First-principles data

At the DFT (LDA) level, CsCl-type silver chloride (remark: doubtful: it includes the strain energy of another functional's geometry) shows an E − E<sub>rocksalt</sub> of 124.6 meV per atom.

At the DFT (PBEsol) level, WTiSi<sub>2</sub> (No. 44) (uniaxial strain ∥ [001]: -0.5%) shows a DOS within ~0.2 eV of E<sub>F</sub> of 0.361 states/eV per atom, a mean Fermi velocity ⟨v<sub>F</sub>⟩ of 5.301 10⁵ m/s, an E(ε) − E(0) of 0.255 meV per atom and a tension-positive uniaxial stress of -0.893 GPa.

At the PBE+D3(BJ) level, Ag2Ga2SSe3 (P3m1) shows a volume of 22.2 A^3/atom.

At the MACE-MPA-0 (machine-learned potential) level, Ba2ZrTiO6 (P4/mmm) (+1.5% shear strain between [001] and [110]) shows an E(ε) − E(0) of 0.905 meV per atom and a shear stress τ of 1.363 GPa.

According to SevenNet-0 (machine-learned potential), In<sub>2</sub>GaPAs<sub>2</sub> (No. 44) has a bulk elastic modulus of 52 GPa.

At the DFT (PBEsol) level, FeTeSe (No. 31) (uniaxial strain ∥ [010]: -0.75%) shows a lattice parameter along the a axis of 3.712 Å, a cell length b of 4.907 Å, a cell length c of 5.945 Å, a mass per unit volume of 8.049 g/cc, an average nearest-neighbour interatomic distance of 2.407 Å and a shortest Fe nearest-neighbour distance of 2.376 Å.

As measured, SnS (Pnma) has a volume of 24.31 Å³/atom (diffraction). At the DFT (LDA) level, tin monosulfide (No. 194) shows a volume of 23.4 A^3/atom.

According to PBE+U, AgVO<sub>2</sub> (No. 92) has a calculated k-mesh bandgap (can be wider than the actual bandgap, values under 0.1 eV given as 0) of 0.00 eV.